| Compound | Symmetry | Case | Method | Calculated energy band gap [eV] | measured |
|---|---|---|---|---|---|
| tetragonal manganese magnesium sulfide (MnMg2S3) | I-4m2 | - | DFT (PBE) | 2.31 | - |
| monoclinic ordered Ge0.25Si0.75O2 | C2/m | biaxially strained by -2.4% in the (001) plane | DFT (PBE) | 4.44 | - |
| monoclinic molybdenum niobium titanium oxide (MoNbTi2O8) | C2/m | ε_biax = -3% in the (010) plane, all other strains zero | DFT (PBE) | 0.00 | - |
| Al5InSe3Te3 | - | atomically thin sheet, strained +4% along both in-plane axes | r2SCAN meta-GGA | 1.54 | - |
| monoclinic Mg2STe3Zn2 | Pm | - | HSE06@PBE | 1.37 | - |
| palmierite-type Ba3Nb2O8 | R-3m | +3% uniaxial strain along [1-100] | r2SCAN meta-GGA | 5.21 | - |
| hexagonal OTe2Y2 | P-6m2 | -2% axial strain in the [0001] direction | HSE06 hybrid DFT | 1.33 | - |
| C11b niobium disilicide | I4/mmm | ε_biax = +1% in the (001) plane, all other strains zero | DFT (PBE) | 0.00 | unstrained NbSi2 (P6222): band gap 0 eV (a metal, no gap) |